Simulation summary

Compound  Space group  System  experiment  Method  Result
MgBi₂O₆  No. 136  -  -  r2SCAN+U+rVV10  crystal density 7.88 g cm⁻³; energy relative to the most stable decomposition products 3 meV/atom
MgCa₃Te₄  No. 65  -  -  r2SCAN+rVV10  crystal density 4.44 g cm⁻³; energy relative to the most stable decomposition products 32 meV/atom; atomization energy per atom 3.97 eV atom⁻¹
HfPt3  Pmmn  (021) surface  -  r2SCAN  WF 4.65 eV
Ni₂LiP₂  No. 139  -  -  r2SCAN  crystal density 4.85 g cm⁻³; energy relative to the most stable decomposition products -10 meV/atom; atomization energy per atom 4.18 eV atom⁻¹; electronic density of states at the Fermi level N(EF) 0.48 per eV per atom
GaInMgS₄  No. 91  -  -  r2SCAN  modulus of rigidity 38 GPa; tensile modulus 98 GPa
(2 0 1) Pd₄SrTe₂ surface  No. 136  -  -  r2SCAN  surface energy per unit area 0.75 J m-2
GaRh₇  No. 225  face: (1 0 0)  -  a learned potential, on slabs that it relaxed and DFT didn't  area-weighted surface energy of the Wulff shape (MLIP-relaxed slabs, no DFT relaxation) 2.67 J m-2; Wulff area fraction of the main facet family from slabs relaxed with a machine-learning potential but not with DFT 55 %; flatness of the Wulff polyhedron based on surface slabs relaxed only with a machine-learned force field 1; elongation of the Wulff polyhedron based on surface slabs relaxed by a machine-learned force field instead of DFT 1; Wulff particle sphericity Ψ (surface slabs relaxed by a machine-learning force field, not DFT) 0.95; Wulff area fraction of {100} from slabs relaxed with a machine-learned potential and not with DFT 11.6 %
brannerite-type ZnV2O6  C2/m  start: r²SCAN  band gap = 2.09 eV (powder, diffuse reflectance)  GW (G0W0 from r2SCAN)  calculated E_gap 4.05 eV
CsGeSe₃  No. 2  -  -  r2SCAN+rVV10  B0 13 GPa
(1 0 2) ordered Mg₀.₂₅Zn₀.₇₅Se surface  No. 121  -  -  r2SCAN  valence band maximum below the vacuum level 6.11 eV
AsTeSe  No. 12  -  -  r2SCAN+rVV10  B0 26 GPa
Li6Ca3Sn5  Immm  -  -  r2SCAN  V/N 23.1 Å³/atom
CdGeAsP  No. 24  -  -  r2SCAN+rVV10  electron density-of-states effective mass 0.07 m0; valence-band DOS effective mass 0.32 m0; smallest splitting between the lowest and next conduction bands near the conduction band minimum 0.71 eV; electron effective mass in the lightest direction 0.06 m0; electron effective mass in the heaviest direction 0.08 m0; splitting between the spin-up and spin-down conduction band minima 0.00 eV
Ga₁₂CoY₄  No. 229  temperature: 1200  -  PET-MAD, by classical dynamics at 300 K  linear thermal expansion coefficient at room temperature from molecular dynamics with a universal interatomic potential 18.4 ×10⁻⁶ K⁻¹
alpha-Mn₂SiO₄  -  -  formation enthalpy = -1730.5 kJ/mol (298 K)  r2SCANh  formation energy from the elements -2.52 eV atom⁻¹
Cs₂Te₂  No. 55  -  -  r2SCAN+rVV10  V/N 43.8 Å³/atom